Formula & Symmetry & Functional & Heat of formation [eV atom⁻¹] & expt. \\
\hline
La3Ni2Si2N3 & I4/mmm, No. 139 & DFT-r2SCAN & -1.3 & - \\
Sn4TeSe3 & Pmn2_1, No. 31 & r2SCAN+rVV10 & -0.4 & - \\
Mg4Sn4O11 & P1, No. 1 & DFT-r2SCAN & -2.2 & - \\
Cu3NbTe2S2 & Cmm2, No. 35 & DFT-r2SCAN & -0.5 & - \\
Ag8Hf3Zr(PO4)8 & P-1, No. 2 & r2SCANh & -2.3 & - \\
Sc11Ga20RuO48 & F222, No. 22 & DFT-r2SCAN & -2.6 & - \\
Zr5Al3N & P6_3/mcm, No. 193 & DFT-r2SCAN & -0.8 & - \\
YZr2Ga & P4/mmm, No. 123 & r2SCAN+rVV10 & -0.2 & - \\
MgPt & P4/mmm, No. 123 & DFT-r2SCAN & -0.9 & MgPt (P213): formation enthalpy = -157 kJ/mol (give or take 0.022, at 298 K, by solution calorimetry) \\
fcc Hf & - & DFT-r2SCAN & 0.1 & - \\
C49-TiSi2 & - & r2SCAN-L & -0.5 & TiSi2 (orthorhombic, Fddd): formation enthalpy = -42.9 kcal/mol \\
V2Mn3Al & Cmmm, No. 65 & DFT-r2SCAN & -0.3 & - \\
TiNb2C3 & P-3m1, No. 164 & DFT-r2SCAN & -0.8 & - \\
MnFe4SiB2 & C2/m, No. 12 & DFT-r2SCAN & -0.3 & - \\
BaAu2Bi2 & P2_1/m, No. 11 & r2SCAN+rVV10 & -0.6 & - \\
Cd2SnSiP4 & I-4, No. 82 & DFT-HSE06 & -0.2 & - \\